Computed values

Task: estimate the DFT (r2SCAN) result for a random alloy of AgGaS1.25Se0.75 [I-42d].
Answer: mean atomic volume 23 Å3/atom

Task: estimate the DFT (r2SCAN) result for the random-alloy phase of MoIr<sub>1−x</sub>Rh<sub>x</sub> (x = 0.767) [#51].
Answer: mean atomic volume 15 Å3/atom

Task: estimate the DFT (r2SCAN) result for SrSiO<sub>3</sub> [#2].
Answer: mean atomic volume 14 Å3/atom
When SrSiO3 (C2/c) is measured, the volume is 14.92 Å³/atom (293 K, diffraction).

Q: What does DFT (r2SCAN) give for TaNb3Ru4 [P4/mmm]?
A: The mean atomic volume is 16 Å3/atom.

Q: What does r2SCAN+rVV10 give for CdZn3Te4 [P-43m]?
A: The mean atomic volume is 30 Å3/atom.

Task: estimate the DFT (r2SCAN) result for CuV4O11 [Cm].
Answer: mean atomic volume 11 Å3/atom

Q: What does r2SCAN+U give for the random-alloy phase of Ni<sub>x</sub>Cu<sub>1−x</sub>Nb<sub>2</sub>O<sub>6</sub> (x = 0.083) [#60]?
A: The mean atomic volume is 11 Å3/atom.

Task: estimate the DFT (r2SCAN) result for RuSc<sub>2</sub>Y [#123].
Answer: mean atomic volume 23 Å3/atom